With HSE06, we obtain for Lu2 O2 Te1 (space group P3̄m1) (at the lattice parameters of Lu₂O₂Se) a calculated bandgap of 1.35 eV.
Calculations on C1 Ge4 Si1 (space group Cm) with HSE06 yield a calculated bandgap of 0.00 eV.
Calculations on V2 W1 (space group P3̄m1) with HISS+SOC yield a calculated bandgap of 0.00 eV.
Calculations on γ-silicon nitride (space group Fd3̄m) (+3% equibiaxial strain in (111)) with HSE06 yield a calculated bandgap of 3.98 eV. Experiment gives unstrained Si3N4 (Fd-3m) a band gap of 4.85 eV (powder, soft X-ray emission and absorption).
With PBEsol, we obtain for In2 N1 P1 (space group Pmn2₁) a calculated bandgap of 0.00 eV.
With BLYP, we obtain for Al2 As1 Ga2 P3 (space group P3m1) a calculated bandgap of 1.01 eV.
With PBEsol, we obtain for CoNi3Te8 (space group R-3) a calculated bandgap of 0.00 eV.
With PBEsol+D3, we obtain for B7 P4 Sb3 (space group R3m) (remark: doubtful: the gap is so narrow that the bands may be crossed or inverted) a calculated bandgap of 0.10 eV.
Calculations on Ca4PCl5 (space group C2/m) with PBEsol yield a calculated bandgap of 1.81 eV.
With HSE06, we obtain for bismuth oxyselenide (space group I4/mmm) a calculated bandgap of 1.15 eV.
Calculations on C1 N1 Nb1 Zr1 (space group P2₁/m) with HISS yield a calculated bandgap of 0.00 eV.
Calculations on TiCo2Ge (space group Fm-3m) (+1% biaxial strain in the (110) plane) with LDA yield a calculated bandgap of 0.00 eV.
With M06-HF, we obtain for Li2TaBiO6 (space group R3) a calculated bandgap of 9.30 eV.
Calculations on As2 Ba1 (space group P2₁/m) (at the lattice parameters of CaAs₂) with HSE06 yield a calculated bandgap of 0.00 eV.
Calculations on Ir2 Pt1 (space group P3̄m1) with HSE12 yield a calculated bandgap of 0.00 eV.
Calculations on Al1 S3 Se1 W1 (space group Amm2) with HSE06 yield a calculated bandgap of 0.00 eV.
Calculations on As1 Rh1 Ti1 (space group F4̄3m) (+2% uniaxial deformation along [111], cell otherwise fixed) with evGW@r²SCAN yield a calculated bandgap of 1.31 eV.
Calculations on PdIn (space group Pm-3m) (+1.6% uniaxial strain along [110]) with mBEEF yield a calculated bandgap of 0.00 eV. In the lab, unstrained PdIn (B2, Pm-3m) shows a band gap of 0 eV (a metal, no gap).
With HSE06, we obtain for In2AlGa3N6 (space group P1) a calculated bandgap of 2.27 eV.
Calculations on Ba4CdTe5 (space group I4/mmm) (on the lattice of Ba4SrTe5) with HSE06 yield a calculated bandgap of 1.17 eV.
Calculations on Sc2CuAg (space group P4/mmm) with HSEsol+SOC yield a calculated bandgap of 0.00 eV.
Calculations on C4 Mo2 Ta1 W1 (space group P3m1) with PBEsol yield a calculated bandgap of 0.00 eV.
With HSE06, we obtain for Mo1 N2 Zr1 (space group Pmmn) a calculated bandgap of 0.00 eV.
With r²SCAN0, we obtain for cesium hexafluoroosmate(V) (space group R3̄) (-3% uniaxial deformation along [11̄00]) a calculated bandgap of 5.02 eV.